Calculated properties

MnSO4 in Cmcm by revTPSS -> largest local magnetic moment (spin contribution) 4.594 Bohr magnetons [observed: ordered moment 4.8 μB (for Mn, 4.2 K, neutron powder diffraction)]
NiClI in R3m, nanosheet, number of layers: 1 by PBE+D3(BJ) -> largest local magnetic moment (spin contribution) 1.329 Bohr magnetons
Ti3VO8 in Pm by PBE+U -> largest local magnetic moment (spin contribution) 1.010 Bohr magnetons
rhombohedral BiFeO3 in R3c by RPBE -> largest local magnetic moment (spin contribution) 3.799 Bohr magnetons [observed: ordered moment 3.9 μB (for Fe, give or take 0.2, including the spin that spreads onto neighbouring oxygen, at 5 K, by inelastic neutron scattering, on a single crystal)]
GdAlO3 in R-3c by HSEsol -> largest local magnetic moment (spin contribution) 6.858 Bohr magnetons [observed: GdAlO3 (Pnma): ordered moment 6.1 μB (for Gd, below 0.83 of the Néel temperature, neutron diffraction)]
VCl3 in R-3, nanosheet, 2 ML by r²SCAN+rVV10 -> largest local magnetic moment (spin contribution) 1.849 Bohr magnetons
SnCr2SiSe6, nanosheet by DFT-PBE -> largest local magnetic moment (spin contribution) 2.855 Bohr magnetons
Ba2AlTaO6 in Fm-3m, Al-site Zn, substitution level 1/4 by DFT-r2SCAN -> largest local magnetic moment (spin contribution) 0.122 Bohr magnetons
CrSBr in Pmmn, sheet, 2 layers by rVV10 -> largest local magnetic moment (spin contribution) 2.694 Bohr magnetons
GdTl3 in Pm-3m, (111) face, 5.5 Å thick layer by DFT-PBEsol -> largest local magnetic moment (spin contribution) 7.397 Bohr magnetons
FeO in P42/mmc, (101) surface, 4.9 Å film by LDA+U (remark: not the ground state) -> largest local magnetic moment (spin contribution) 3.718 Bohr magnetons
ZnCr2O4 in I4_1/amd by TPSS -> largest local magnetic moment (spin contribution) 2.758 Bohr magnetons